Computed values

| Crystal | Space group | System | observed | Functional | Remark | Result |
|---|---|---|---|---|---|---|
| MoAg | Cmmm | +1.2% uniaxial strain along [100] | - | PBEsol | - | lowest optical phonon at the zone centre (negative if imaginary) 90.78 cm⁻¹ |
| normal spinel Mg2TiO4 | - | - | - | LDA | - | volume 10 Å³/atom |
| thiospinel CuCr4FeS8 | - | - | - | r2SCAN | doubtful: it includes the strain energy of another functional's geometry | formation energy -0.9 eV/atom |
| Pt2SnTe6 | P-3m1 | -3% uniaxial strain along [1-100], other dimensions held | - | r2SCAN+D3(BJ) | - | density of states within about 0.2 eV of the Fermi level 0.415 states/eV per atom |
| NiCuZn2 | Pmmm | -2.4% biaxial strain in the (010) plane | - | PBE | without LO-TO splitting | highest zone-center phonon 229 cm-1 |
| TiSbI | P3m1 | at 1 GPa | - | rVV10 | - | volume 28 Å³/atom |
| K3Mo2OBr10 | I4/mmm | - | - | PBE | - | calculated band gap 0.0 eV |
| Ti2TaNb3N6 | Cm | +2.4% biaxial strain in the (100) plane, other dimensions held | - | PET-OMat-S (machine-learned potential) | - | energy relative to the unstrained cell 23.14 meV/atom; mean in-plane stress, positive in tension 13.23 GPa |
| 3R-MoSe2 | - | +1% biaxial strain in the (0001) plane | unstrained MoSe2 (3R, R3m): a = 3.292, c = 19.392 Å; unstrained MoSe2 (P63/mmc): density = 6.9 g/cm³ | PBE+D3(BJ) | - | lattice constant a 3.317 Å; lattice constant c 18.87 Å; density 7.038 g/cm³; mean distance to the nearest neighbour 2.534 Å; shortest distance from Mo to its first shell of neighbours 2.534 Å; longest distance from Mo to its first shell of neighbours 2.535 Å |
| In2GaAlAs4 | P-4m2 | - | - | SevenNet-l3i5 (machine-learned potential) | - | lowest optical phonon at the zone centre (negative if imaginary) 50.99 cm⁻¹ |
| klockmannite CuSe | - | +3% biaxial strain in the (0001) plane | - | PBE | - | strain normal to the (0001) plane -1.122 % |
| In3GaN3As | Amm2 | - | - | PBEsol | - | lattice constant a 3.646 Å; lattice constant b 7.238 Å; lattice constant c 10.33 Å; density 6.469 g/cm³; mean distance to the nearest neighbour 2.122 Å; shortest distance from In to its first shell of neighbours 2.183 Å |
| Ba3ZrTi2O9 | Amm2 | +2% biaxial strain in the (001) plane, other dimensions held | - | PET-OMAD-S (machine-learned potential) | - | energy relative to the unstrained cell 11.44 meV/atom; mean in-plane stress, positive in tension 6.522 GPa |
| Co2PdNi4 | R-3m | - | - | PET-OMat-S (machine-learned potential) | - | bulk modulus 176 GPa |
| 4H-SiC | - | started as P63mc (form 1) | SiC (3C, F-43m): smallest direct gap = 6.0 eV (298 K) | GFN1-xTB (tight binding) | - | calculated smallest direct gap 3.118 eV |
| orthorhombic ZnSiN2 | Pna21 | - | - | PBEsol | - | calculated smallest direct gap 3.588 eV |
| BeSiCS | - | two-dimensional crystal | - | r2SCAN | doubtful | electron affinity 4.3 eV |
| WTiMoS6 | - | two-dimensional crystal, +1% uniaxial strain in its plane, at right angles to a shortest lattice vector, other dimensions held | - | PBE | - | calculated band gap 0.3 eV |
| ZnGeTi2O6 | R3 | - | - | PBEsol+U | - | hole mass (harmonic mean over directions) 3.784 m_e |
| WTi3O8 | C2/m | -1% biaxial strain in the (001) plane | - | PET-OMat-S (machine-learned potential) | - | volume 11 Å³/atom |
| rutile IrO2 | - | -2% uniaxial strain along [001] | unstrained IrO2 (P42/mnm): volume = 10.68 Å³/atom (diffraction) | PBEsol | - | volume 10 Å³/atom |
| AlSb | F-43m | - | band gap = 1.62 eV (300 K) | HSE06@PBE | - | calculated band gap 1.7 eV |
| SiC7 | P-43m | -1% biaxial strain in the (001) plane | - | PET-MAD-S 1.6 (machine-learned potential) | - | energy relative to the unstrained cell 3.818 meV/atom; mean in-plane stress, positive in tension -8.969 GPa |
| V2W3C2N3 | Pm | -3% biaxial strain in the (001) plane | - | LDA | - | longest distance from W to its first shell of neighbours 2.135 Å; strain normal to the (001) plane 1.825 % |